{"formula": "D019 Co3W", "sg": "P63/mmc", "case": "-3% uniaxial strain along [0001]", "xc": "EAM (force field)", "V/N [Å³ per atom]": 12.0, "experimental value": "unstrained Co3W (P63/mmc): volume 11.69 Å³/atom (diffraction)"}
{"formula": "Au6Nb2Ta", "sg": "R-3m", "case": "at 6 GPa", "xc": "OFR2", "V/N [Å³ per atom]": 16.4}
{"formula": "AlMg2NaS4", "sg": "I-42m", "xc": "r²SCAN+D4", "V/N [Å³ per atom]": 22.4}
{"formula": "Fe3CoNi", "sg": "Cmcm", "xc": "SOGGA", "V/N [Å³ per atom]": 10.8}